First-principles data

boron arsenide (BAs) (P-6m2, #187), ultrathin sheet, layer number N = 1
functional: HSE06@PBE
calculated VBM–CBM gap: 1.2 eV
expt.: bulk BAs (zincblende, F-43m): band gap 1.82 eV

Pb5S4Se (C2/m), (100) surface, 12.3 Å film
functional: HSE06@PBE
remark: doubtful: the step to a band edge, which was taken from another method's bands, may not hold here
ionisation energy: 5.2 eV

In2NP (R3m), neutral In vacancy (next to 4 P), 32-atom cell
functional: PBE+D3(BJ)
calculated gap between the highest occupied and lowest unoccupied levels: 0.000 eV

AuCu3-type In3Sc (Pm-3m, #221), neutral Sc vacancy, 32 atoms per supercell
functional: PBEsol
near-Fermi-level density of states (DOS, window half-width ≈ 0.4 eV): 0.469 states/eV per atom

ordered Sc2Se0.5Te2.5 (Cm, #8), ultrathin sheet, 2-layer stack
functional: vdW-DF
calculated minimum direct energy gap: 0.508 eV

Cd4STe5Zn2 (P1, #1)
functional: Stillinger-Weber (force field)
mean atomic volume: 30 Å³/atom

AlMn2Sb (P21, #4)
functional: r2SCAN
magnetization M: 1.3 μ_B/atom

chromium tantalate (CrTaO4) (Pmn21, #31), (100) surface plane, film 6.1 angstroms in thickness
functional: WC
calculated VBM–CBM gap: 0.4 eV
expt.: bulk CrTaO4 (alloy, P42/mnm): band gap 2.82 eV (UV-vis diffuse reflectance)

Co3Fe2NiP4 (Pmm2, #25)
functional: r2SCAN
calculated VBM–CBM gap: 0.0 eV

Br6GeZn (R3, #146), ultrathin sheet, layer number N = 1
functional: HSE06@PBE
calculated minimum direct energy gap: 2.485 eV

AsGa2N (R3m, #160)
functional: revPBE+D3(BJ)
near-Fermi-level density of states (DOS, window half-width ≈ 0.2 eV): 0.132 states/eV per atom

AlAs2B4Sb3 (Imm2, #44)
functional: PBE
crystal density: 5.267 g/cc
average nearest-neighbor distance: 2.205 Å
unit-cell edge length a: 3.688 Å
cell parameter along the b axis: 18.84 Å
c: 5.313 Å
mean Sb–neighbor distance (3 nearest neighbors): 2.327 Å

rocksalt holmium monosulfide
functional: r2SCAN
magnetization M: 1.8 μ_B/atom

InLuPt (P-62m, #189)
functional: r2SCAN
formation energy: -1.1 eV/atom

Ni3Sn2 (Pnma), (001) surface, 16.4 Å film
functional: PW91
near-Fermi-level density of states (DOS, window half-width ≈ 0.2 eV): 0.694 states/eV per atom

cubic indium germanate, neutral Ge vacancy, 44 atoms per supercell
functional: r2SCAN+D3(BJ)
calculated largest spacing between adjacent energy levels near the Fermi level: 1.083 eV
calculated gap between the highest occupied and lowest unoccupied levels: 0.035 eV
expt.: undoped In2Ge2O7 (C2/m): band gap 4.43 eV